Computed values

formula; symmetry; case; method; cell volume per atom [Å^3/atom]; observed
Al2Ga2SbAs3; R3m, rhombohedral; +3% biaxial strain in the (11-20) plane; GFN1-xTB (tight binding); 24.9; -
MoSb2; Pnnm, orthorhombic; +1.6% biaxial strain in the (001) plane; PET-OMat-S (machine-learned potential); 25.2; -
MoSSe; P3m1, trigonal; -; PBE+D3(BJ); 18.4; -
Al5CoW2; P4/mmm, tetragonal; +1% uniaxial strain along [100]; MACE-MPA-0 (machine-learned potential); 14.2; -
In4HgMgS8; F-43m, cubic; +4.5% biaxial strain in the (110) plane; DFT (PBEsol); 23.8; -
B2 FeRh; Pm-3m, cubic; -; WC; 13.1; volume 13.41 Å³/atom (diffraction)
Fe2Ni; Fd-3m; -; r2SCAN meta-GGA; 12.0; -
BiIr2NbS8; Pmn21; +2% biaxial strain in the (001) plane; PBE+D3(BJ); 20.2; -
CsCl-type KI; -; -; DFT (PBE); 40.8; KI (Fm-3m): volume 43.78 Å³/atom (diffraction)
CoFe7; Im-3m, cubic; -2.4% biaxial strain in the (001) plane; DFT (PBEsol); 10.7; -
AuNaSe; P4/nmm, tetragonal; -; revPBE; 23.2; -
Co3Pd2Ni3; Pm; +2% biaxial strain in the (001) plane; MACE-MPA-0 (machine-learned potential); 12.5; -
hexagonal La2O3; -; -; SevenNet-l3i5+D3(BJ) (machine-learned potential); 16.2; La2O3 (Ia-3): volume 18.62 Å³/atom (diffraction)
NbTaK2O6; P4/mmm, tetragonal; -; r2SCAN meta-GGA; 12.9; -
In4PAs2Sb; R3m, rhombohedral; +1% biaxial strain in the (0001) plane; DFT (PBEsol); 29.5; -
MoTeSe; R3m, rhombohedral; +2% biaxial strain in the (0001) plane; optB88-vdW; 24.7; -